Formula	Symmetry	Case	Method	Remark	Result	lab value
layered hexagonal (held flat) Al0.75Sc0.25N with La on 8.33% of the cation sites	-	clamped to the wurtzite phase's (0001) plane at 0% biaxial strain, one quasi-random Al32Sc12La4N48 cell	DFT-LDA	not checked against measurements	a lattice parameter 3.272 Å; c-axis lattice constant 4.565 Å	-
hexagonal ScRu6P4	P-6m2	-	r2SCAN meta-GGA	-	unit-cell parameter a 6.889 Å; c lattice constant 3.650 Å	a = 6.9, c = 3.625 Å (single crystal, single-crystal X-ray diffraction)
SrAlGe	P-6m2	-	r2SCAN meta-GGA	the lattice has imaginary phonons at 295 K in one or more functionals	unit-cell parameter a 4.298 Å; c lattice constant 4.776 Å	a = 4.294, c = 4.744 Å (X-ray diffraction)
Y2Ni2In	Cmmm	axes c < a < b	r2SCAN meta-GGA	-	unit-cell parameter a 3.866 Å; length of lattice vector b 14.208 Å; c lattice constant 3.702 Å	-
delta-NbNi3	-	axes a < c < b	r2SCAN meta-GGA	-	unit-cell parameter a 4.215 Å; length of lattice vector b 5.064 Å; c lattice constant 4.511 Å	a = 4.25, b = 5.11, c = 4.54 Å (diffraction, on the paper's own axes)
V3CAs	Cmcm	axes a < c < b	r2SCAN meta-GGA	-	unit-cell parameter a 3.129 Å; length of lattice vector b 10.023 Å; c lattice constant 7.636 Å	a = 3.128, b = 10.14, c = 7.699 Å (diffraction, on the paper's own axes)
cubic rocksalt (B1) AlN with zinc and vanadium substituting 4.17% and 2.08% of the cations, respectively	-	0 GPa, Al45Zn2VN48 quasirandom supercell, single configuration	r2SCAN+rVV10	not checked against measurements	a lattice parameter 4.050 Å	-
aluminum-doped TiO2 anatase (2 Al in place of titanium and 1 vacant oxygen site in 8 formula units)	-	lowest-energy config. found, stress = 0, SG P-1, ideal anatase axes, a ≤ b	DFT (PBEsol)	not checked against measurements; the anatase cell is partly reconstructed; a lower form of the anatase cell exists	unit cell parameter a 3.428 Å; length of lattice vector b 3.646 Å; c lattice parameter 10.265 Å; formula unit volume V_fu 31.32 Å^3; maximum deviation of the cell angles from 90° 12.0 deg	-
wurtzite AlN with Zn on 16.7% of the cation sites and Si on 16.7% of the cation sites	-	(0001) film at +2% biaxial strain, one quasi-random Al32Zn8Si8N48 cell	r2SCAN meta-GGA	not checked against measurements	a lattice parameter 3.165 Å; c-axis lattice constant 4.950 Å	-
polar orthorhombic (Pca21) HfO2 with Al on 6.25% of the cation sites and Ta on 6.25% of the cation sites	-	(001) film, equibiaxial strain -2%, one SQS realization, cell contents Hf28Al2Ta2O64	r2SCAN+rVV10	not checked against measurements	a lattice parameter 5.129 Å; unit-cell dimension along the b axis 4.880 Å; c-axis lattice constant 5.087 Å	-
hexagonal LaAuGe	P6_3mc	-	r2SCAN meta-GGA	-	unit-cell parameter a 4.485 Å; c lattice constant 8.245 Å	a = 4.462, c = 8.161 Å (diffraction)
wurtzite AlN with Mg on 16.7% of the cation sites and Ta on 8.33% of the cation sites	-	(0001) film at +3% biaxial strain, one quasi-random Al36Mg8Ta4N48 cell	DFT-LDA	not checked against measurements	a lattice parameter 3.258 Å; c-axis lattice constant 4.830 Å	-
perovskite-phase SrTiO3 with Ca occupying 4 of the Sr sites in 8 formula units	-	one quasi-random cell, (001) film clamped to the lattice of LaNiO3, space group Pm, pseudocubic axes a ≤ b	r2SCAN+rVV10	not checked against measurements; for one orientation of the dopants	unit cell parameter a 3.806 Å; length of lattice vector b 3.806 Å; c lattice parameter 3.922 Å; formula unit volume V_fu 56.80 Å^3	-
cubic Rh	Fm-3m	with an isotropic external pressure maintained at 4 GPa	r2SCAN meta-GGA	-	unit-cell parameter a 3.783 Å	Rh (fcc, Fm-3m) at ambient pressure: a = 3.796 Å (293 K)
gadolinium-doped wurtzite GaN (33.3% of cation sites)	-	(0001) film, equibiaxial strain -2%, one SQS realization, cell contents Ga32Gd16N48	DFT-LDA	not checked against measurements	a lattice parameter 3.306 Å; c-axis lattice constant 5.412 Å	-
Bi-doped rutile TiO2 with 2 Bi replacing Ti and 1 O vacancy per 12 formula units	-	lowest-energy configuration found, zero stress, space group Pm, axes of the ideal rutile cell with a ≤ b	DFT (PBEsol)	not checked against measurements; the rutile cell is partly reconstructed; the rutile cell can't hold a distortion that may lower it	unit cell parameter a 4.667 Å; length of lattice vector b 4.667 Å; c lattice parameter 3.149 Å; formula unit volume V_fu 33.97 Å^3; maximum deviation of the cell angles from 90° 4.7 deg	-
rock salt Al0.75Sc0.25N with Ti on 18.8% of the cation sites and compensating vacancies on 6.25% of the cation sites	-	stress-free, one quasi-random Al24Sc12Ti9N48 cell	DFT (PBEsol)	not checked against measurements	a lattice parameter 4.208 Å	-
hexagonal ScPtIn	P-62m	-	r2SCAN meta-GGA	-	unit-cell parameter a 7.560 Å; c lattice constant 3.530 Å	a = 7.546, c = 3.483 Å (single crystal, single-crystal X-ray diffraction)
BaPt4Ge12	Im-3	-	r2SCAN meta-GGA	-	unit-cell parameter a 8.717 Å	a = 8.693 Å (powder, 295 K, Guinier X-ray diffraction)
cubic rocksalt (B1) Al0.67Sc0.33N doped with germanium on 6.25% of the cation sites, charge-balanced by vacancies on 2.08% of the cation sites	-	0 GPa, Al28Sc16Ge3N48 quasirandom supercell, single configuration	r2SCAN meta-GGA	not checked against measurements	a lattice parameter 4.227 Å	-
Ruddlesden–Popper (RP) compound Sr3Zr2O7	-	zero-stress Cmc2_1 structure, axes as in the ideal tetragonal RP cell, a ≤ b	r2SCAN+rVV10	-	unit cell parameter a 4.108 Å; length of lattice vector b 4.108 Å; c lattice parameter 20.886 Å; formula unit volume V_fu 176.21 Å^3	-
(11-20) 180° domain wall in wurtzite Al0.833Y0.167N	-	armchair-type inversion domain boundary, one disorder realization with 240 sites	r2SCAN+rVV10	-	a-axis lattice constant of the single-domain state 3.226 Å; single-domain lattice constant c 5.073 Å	-
AlN held in the flat h-BN-type structure with 25% cation substitution by scandium arranged as complete [0001] columns	-	supercell of Al36Sc12N48, σ_ij = 0 for all components	r2SCAN meta-GGA	-	a lattice parameter 3.388 Å; c-axis lattice constant 4.290 Å	-
perovskite-type CaHfO3	-	coherently strained (110) film, biaxial ε_∥ = 0%, P-1 symmetry, referred to pseudocubic axes with b ≥ a	DFT (PBEsol)	not checked against measurements	unit cell parameter a 3.969 Å; length of lattice vector b 3.979 Å; c lattice parameter 3.974 Å; formula unit volume V_fu 62.76 Å^3; avg. ∠M–X–M (X = anion linking MX₆ octahedra) 145.9 deg; maximum deviation of the cell angles from 90° 0.9 deg	-